Simulation summary

Ca₃Mn₂O₆ in R-3c; PBE+U; mean atomic volume 12 A^3/atom
Li₈S₃O in Pm-3m; GGA-PBE; mean atomic volume 14 A^3/atom
Zr₂CoCu in Pm; PET-OMat-S (machine-learned potential); mean atomic volume 17 A^3/atom
PbTe in Cmcm; GFN1-xTB (tight binding); mean atomic volume 30 A^3/atom; vs experimental value: PbTe (Fm-3m): volume = 33.73 Å³/atom (diffraction)
SnGe₂Se₃ in C2/m, +0.75% equibiaxial strain in (010); MACE-MPA-0 (machine-learned potential); mean atomic volume 24 A^3/atom
PbCaZr₂O₆ in P4/mmm; DFT-LDA; mean atomic volume 14 A^3/atom
SrPd2As2 in P4/nmm; GGA-PBEsol; mean atomic volume 19 A^3/atom
NiAs-type manganese monoselenide; DFT-LDA; mean atomic volume 17 A^3/atom; vs experimental value: MnSe (P63mc): volume = 24.70 Å³/atom (diffraction)